GGA-PBEsol gives tetragonal zirconium sulfide (ZrS) in P4/nmm an average volume per atom of 17.3 Å³/atom. Experimentally, it has a volume of 19.88 Å³/atom (diffraction).

rSCAN gives rhombohedral CaGeO3 in R-3c an average volume per atom of 14.3 Å³/atom. Experiment gives CaGeO3 (Pnma) a volume of 10.32 Å³/atom (diffraction).

GGA-PBE predicts that AlTi2C MAX phase (pressurized to 15 GPa) has an average volume per atom of 12.8 Å³/atom.

PET-MAD-S 1.6+D3(BJ) (machine-learned potential) gives B3 ZnO an average volume per atom of 11.7 Å³/atom. Experiment gives ZnO (P63mc) a volume of 11.90 Å³/atom (293 K, diffraction).

GGA-PBE predicts that rock-salt ScN has an average volume per atom of 11.4 Å³/atom. Measurements on ScN (Fm-3m) find a volume of 10.94 Å³/atom (diffraction).

PET-OMat-S (machine-learned potential) gives rhombohedral NaNCO in R3m (pressurized to 8 GPa) an average volume per atom of 12.0 Å³/atom. In the lab, NaNCO (R3m) at ambient pressure shows a volume of 13.93 Å³/atom (diffraction).

PET-MAD-S 1.6 (machine-learned potential) gives hexagonal hafnium carbide (HfC2) in P6/mmm (remark: doubtful: it relaxed to a cell whose proportions differ from the given one's by over 8%) an average volume per atom of 8.6 Å³/atom.

GGA-PBE gives cubic intermetallic AuSn3 in Pm-3m an average volume per atom of 25.0 Å³/atom.

GGA-PBE gives L12 Pt3Y in Pm-3m an average volume per atom of 17.5 Å³/atom. When it is measured, the volume is 16.84 Å³/atom (diffraction).

MACE-MPA-0 (machine-learned potential) gives wurtzite GaN in P63mc (at 12 GPa) an average volume per atom of 10.9 Å³/atom. Experiment gives GaN (P63mc) at ambient pressure a volume of 11.52 Å³/atom (diffraction).

GGA-PBEsol predicts that cubic Ba4Te3S in Pm-3m has an average volume per atom of 39.6 Å³/atom.

Stillinger-Weber (force field) predicts that rhombohedral Zn2STe in R3m (biaxial ε∥ = +2.25%, (0001) plane) has an average volume per atom of 24.9 Å³/atom.

GGA-PBEsol predicts that TlCd in P4/mmm has an average volume per atom of 25.2 Å³/atom.

DFT-LDA gives B1 LiCl an average volume per atom of 15.4 Å³/atom. In experiments on it, the volume is 17.00 Å³/atom (diffraction).

SCC-DFTB (tight binding) gives cubic diamond (C) (biaxial ε∥ = -1.6%, (001) plane) an average volume per atom of 5.5 Å³/atom. As measured, unstrained C (Fd-3m) has a volume of 5.67 Å³/atom (293 K, diffraction).

GGA-PBEsol gives hexagonal Li2CGe in P6_3/mmc an average volume per atom of 12.5 Å³/atom.

PET-OMAD-S (machine-learned potential) gives B1 ZrN an average volume per atom of 11.8 Å³/atom. Experimentally, ZrN (Fm-3m) has a volume of 11.99 Å³/atom (diffraction).

GGA-PBE gives cubic intermetallic BaZn in Pm-3m an average volume per atom of 35.5 Å³/atom.

GGA-PBEsol predicts that clausthalite (PbSe) has an average volume per atom of 28.3 Å³/atom. When it is measured, the volume is 28.67 Å³/atom (298 K, diffraction).

PET-OMAD-S (machine-learned potential) gives rock-salt HfC an average volume per atom of 12.2 Å³/atom.

DFT-LDA predicts that B2 CdSc has an average volume per atom of 20.4 Å³/atom.

GGA-PBEsol predicts that half-Heusler SnNiTi in F-43m has an average volume per atom of 16.8 Å³/atom. When it is measured, the volume is 17.47 Å³/atom (diffraction).

GGA-PBEsol gives ScSe in P63/mmc an average volume per atom of 19.9 Å³/atom. Experimentally, ScSe (Fm-3m) has a volume of 20.09 Å³/atom (diffraction).

GGA-PBEsol gives AgCuSn in F-43m an average volume per atom of 18.7 Å³/atom.

r²SCAN predicts that Mo in Im-3m (+1% uniaxial strain along [111]) has an average volume per atom of 15.7 Å³/atom. In the lab, unstrained Mo (Im-3m) shows a volume of 15.57 Å³/atom (diffraction).

PET-OMAD-S (machine-learned potential) gives RhO2 in P42/mnm an average volume per atom of 10.3 Å³/atom.

GGA-PBE gives NaLiH2 in P4/mmm an average volume per atom of 11.4 Å³/atom.

EAM (force field) gives face-centered cubic Au (biaxial ε∥ = +3%, (110) plane) an average volume per atom of 17.4 Å³/atom. When unstrained Au (Fm-3m) is measured, the volume is 16.88 Å³/atom (293 K, diffraction).

PET-OMAD-S (machine-learned potential) predicts that tetragonal In2PN in P-4m2 has an average volume per atom of 20.0 Å³/atom.

GGA-PBEsol predicts that TiNbAl2 in I4/mmm has an average volume per atom of 16.0 Å³/atom.

r²SCAN gives TaNbC2 in P-6m2 an average volume per atom of 11.6 Å³/atom.

LAK gives L12 AlTi3 an average volume per atom of 17.2 Å³/atom. Measurements on AlTi3 (P63/mmc) find a volume of 16.72 Å³/atom (300 K, diffraction).